Task: estimate the PBEsol result for Ta<sub>5</sub>Mo (space group Cmmm).
Answer: polycrystalline shear wave velocity 1.999 km/s and Θ<sub>D</sub> (elastic) 259.7 K

Q: What does LDA give for Re<sub>4</sub>S<sub>4</sub>Te<sub>3</sub>Se (space group R3m) (+0.5% biaxial strain in the (0001) plane)?
A: The density of states N(E) averaged over approximately E<sub>F</sub> ± 0.4 eV is 0.177 states/eV per atom, the strain energy is 0.528 meV per atom and the mean in-plane stress σ<sub>∥</sub> (positive = tensile) is 0.933 GPa.

Q: What does PBEsol give for Ta2AlCo5 (space group C222) (+2.4% uniaxial strain along [100]) (remark: without LO-TO splitting)?
A: The highest Γ-point phonon frequency is 386 cm^-1.

Q: What does HSE06 give for ZrNi<sub>2</sub>Si<sub>2</sub> (space group I4/mmm)?
A: The density of states N(E) averaged over approximately E<sub>F</sub> ± 0.2 eV is 0.359 states/eV per atom.

Task: estimate the r2SCAN+SOC result for K4IBrCl2F4 (space group Amm2) (-1.5% biaxial strain in the (001) plane).
Answer: calculated band-gap energy 2.11 eV

Task: estimate the PBEsol result for FeN4 (space group P-1).
Answer: lowest ω<sub>opt</sub>(Γ) (< 0 if imaginary) 346.1 cm^-1

Task: estimate the r²SCAN result for AlB<sub>7</sub>N<sub>8</sub> (space group P3m1) (+0.5% biaxial strain in the (0001) plane).
Answer: atomic volume 6.5 Å^3/atom

Q: What does PET-MAD-S 1.6 (machine-learned potential) give for SnSi<sub>2</sub> (space group I4<sub>1</sub>/amd) (+1.6% biaxial strain in the (110) plane)?
A: The atomic volume is 25.0 Å^3/atom.

Q: What does rev-vdW-DF2 give for Ba<sub>3</sub>SrZn<sub>2</sub>As<sub>2</sub>Sb<sub>2</sub> (space group Pm) (remark: doubtful: it includes the strain energy of another functional's geometry)?
A: The E<sub>form</sub> is -0.89 eV/atom.

Task: estimate the PET-OMAD-S (machine-learned potential) result for Y<sub>2</sub>IrIn (space group P4/mmm).
Answer: stiffness matrix element C44 50.57 GPa, Voigt-Reuss-Hill Poisson ratio ν<sub>VRH</sub> 0.326, polycrystalline longitudinal elastic wave velocity v<sub>l</sub> 3.657 km/s, polycrystalline shear wave velocity 1.856 km/s and Θ<sub>D</sub> (elastic) 219.0 K

Task: estimate the PBEsol result for LuCoC<sub>2</sub> (space group Amm2) (+1.5% shear strain between [001] and [010]).
Answer: lowest ω<sub>opt</sub>(Γ) (< 0 if imaginary) 175.8 cm^-1

Task: estimate the WC result for Heusler Co<sub>2</sub>MnGa (space group Fm-3m).
Answer: magnetic moment 1.02 Bohr magnetons per atom
Measurements on it find a saturation moment per atom of 1.012 μB (L21 full Heusler (Cu2MnAl type), magnetometry).